Simulation summary

HSEsol+SOC predicts that a 2D slab of MoW4S7Se3 (Cm) (2 layers thick) has a theoretical band gap of 1.71 eV.
r2SCAN meta-GGA gives the (001) surface of PdIn (P213) (10.4 Å film) a theoretical band gap of 0.00 eV. When bulk PdIn (B2, Pm-3m) is measured, the band gap is 0 eV (a metal, no gap).
DFT (PBEsol) gives the TaBa2N3 (001) surface (C2/c) (6.6-Å-thick slab) a theoretical band gap of 1.82 eV.
HSE06 hybrid DFT predicts that the (11-20) surface of MgPbSe2 (R3m) (6.0 Å film) has a theoretical band gap of 2.34 eV.
DFT-LDA gives the ScS (11-20) surface (P63/mmc) (5.4-Å-thick slab) a theoretical band gap of 0.00 eV. Measurements on bulk ScS (Fm-3m) find a band gap of 0 eV (a metal, no gap).
r²SCAN+SOC gives the (101) surface of Ti4GeSi (P4/mcc) (5.8 Å film) a theoretical band gap of 0.00 eV.
GW (G₀W₀@HSE06) gives a sheet of AlAsSiS (P3m1) (1 layer) a theoretical band gap of 3.25 eV.
r²SCAN+D3(BJ) gives the (100) surface of Sr2TiO3F2 (P4/nmm) (9.4 Å film) a theoretical band gap of 3.02 eV. In the lab, bulk Sr2TiO3F2 (P4/nmm) shows a band gap of 3.36 eV (powder, 295 K, diffuse reflectance).
HISS+SOC gives CsRb3F8 (Immm) a theoretical band gap of 0.00 eV.
HSE12s gives Mo6NbTaTi (Fmm2) a theoretical band gap of 0.00 eV.
HSEsol predicts that the Sn2Cu (111) surface (Fm-3m) (14.8-Å-thick slab) has a theoretical band gap of 0.00 eV.
HSE06 hybrid DFT predicts that the Ni2W (110) surface (Immm) (6.4-Å-thick slab) has a theoretical band gap of 0.00 eV.
AM05 predicts that the (010) surface of Sr6N2OF3 (C2/m) (5.6 Å film) has a theoretical band gap of 0.00 eV.
HSE06 hybrid DFT predicts that the InRh2La2 (100) surface (P4/mbm) (7.6-Å-thick slab) has a theoretical band gap of 0.00 eV.
HSE03 gives the (100) surface of InBi3Te4 (I4/mmm) (6.4 Å film) a theoretical band gap of 0.00 eV.
HISS predicts that a slab model of the (101) surface of CdO (about 10 Å thick, with zinc in place of the outermost cadmium) has a theoretical band gap of 2.85 eV.